Calculations on Sc2ZnAl3 intermetallic in #25 with r2SCAN meta-GGA yield a formation energy of -0.51 eV/atom.
With HSE06+D3(BJ), we obtain for Zr3S3Se2Te in #156 a bulk modulus of 43 GPa.
With r2SCAN meta-GGA, we obtain for CSi5 in #12 a volume of 16.5 Å³/atom.
With HSE06+D3(BJ), we obtain for Ti2PtS4Se2 in #156 (using the Hf2PtS4Se2 cell parameters) a theoretical smallest direct gap of 0.433 eV.
With vdW-DF-cx, we obtain for rubidium nitride (RbN3) in #140 (using the CsN3 cell parameters) a theoretical smallest direct gap of 3.962 eV.
Calculations on molybdenum oxide (MoO3) in #173 with GGA-PBEsol yield a lowest optical phonon at the zone centre (negative if imaginary) of 154.1 cm⁻¹, a mean electronic relative permittivity of 6.556 and a long-wavelength refractive index (mean over directions) of 2.560. Experimentally, MoO3 (Pnma) has an electronic permittivity of 5.31 and a refractive index of 2.3.
Calculations on 1T-HfSe2 in P-3m1 with r2SCAN+D3(BJ) (remark: without LO-TO splitting) yield a highest zone-center phonon of 223 cm-1.
With r2SCAN meta-GGA, we obtain for copper scandium sulfide (CuScS2) in #122 (shear strain of +2.25% between the [001] and [110] directions) a mean distance to the nearest neighbour of 2.351 Å, a shortest distance from Cu to its first shell of neighbours of 2.318 Å and a longest distance from Cu to its first shell of neighbours of 2.327 Å.
Calculations on HfZrS3Te in P3m1 (+1.5% biaxial strain in the (0001) plane) with OFR2 yield a density of states within about 0.2 eV of the Fermi level of 0.193 states/eV per atom.
Calculations on lithium yttrium sulfide (LiYS2) in #141 with r2SCAN+D3(BJ)-ATM yield a volume of 20.3 Å³/atom.
With SevenNet-0 (machine-learned potential), we obtain for CdHgIn2F10 in P-1 a volume of 16.9 Å³/atom.
Calculations on GaAl2B2P5 in #160 (using the GaAl2B2As5 cell parameters) with sX-LDA yield a theoretical smallest direct gap of 1.118 eV.
With r2SCAN meta-GGA, we obtain for SrFeCoSi2 in I-4m2 a lattice constant a of 3.975 Å, a lattice constant c of 10.58 Å, a density of 5.134 g/cm³, a mean distance to the nearest neighbour of 2.438 Å, a shortest distance from Co to its first shell of neighbours of 2.237 Å and a longest distance from Co to its first shell of neighbours of 2.237 Å.
Calculations on ilmenite-type LiNbO3 ((11-20) in-plane biaxial strain of +1%) with CHGNet 0.3.0 (machine-learned potential) yield a volume of 11.8 Å³/atom. Measurements on unstrained LiNbO3 (R-3) find a volume of 11.26 Å³/atom (diffraction).
With SCAN, we obtain for delta-Pd2Al3 (+2% biaxial strain in (11-20), no Poisson relaxation) a density of states within about 0.2 eV of the Fermi level of 0.220 states/eV per atom, an energy relative to the unstrained cell of 12.82 meV/atom and a mean in-plane stress, positive in tension of 6.419 GPa.
With GGA-PBEsol, we obtain for indium gallium aluminum arsenide (InGa2AlAs4) in #82 a volume of 24.0 Å³/atom.
Calculations on Sr2Pd2Ag intermetallic in #71 (shear strain of +1.5% between the [010] and [100] directions) with HSE03 yield a density of states within about 0.2 eV of the Fermi level of 0.286 states/eV per atom, an energy relative to the unstrained cell of 0.578 meV/atom and a shear stress of 0.495 GPa.
With r2SCAN meta-GGA, we obtain for BaSb2O6 in #123 a lowest optical phonon at the zone centre (negative if imaginary) of 122.9 cm⁻¹.
Calculations on LiSmS2 in R-3m (+3.38% shear strain between [0001] and [11-20]) with HISS yield a magnetic moment of 1.25 μB/atom.
With WC, we obtain for strontium copper iridium germanide (SrCuIrGe2) in #119 a volume of 18.7 Å³/atom.
With rVV10, we obtain for BiSbS3 in Pmn21 a theoretical band gap of 1.05 eV.
Calculations on RhPdZnAl intermetallic in #99 (uniaxial strain ∥ [110]: +1.5%) with r2SCAN meta-GGA (remark: without LO-TO splitting) yield a highest zone-center phonon of 329 cm-1.
With BEEF-vdW, we obtain for cesium calcium phosphide (CsCaP) in #129 ((001) in-plane biaxial strain of +0.5%) an energy relative to the unstrained cell of 0.204 meV/atom and a mean in-plane stress, positive in tension of 0.205 GPa.
With GGA-PBEsol, we obtain for hcp Al in #194 a lowest optical phonon at the zone centre (negative if imaginary) of 146.3 cm⁻¹.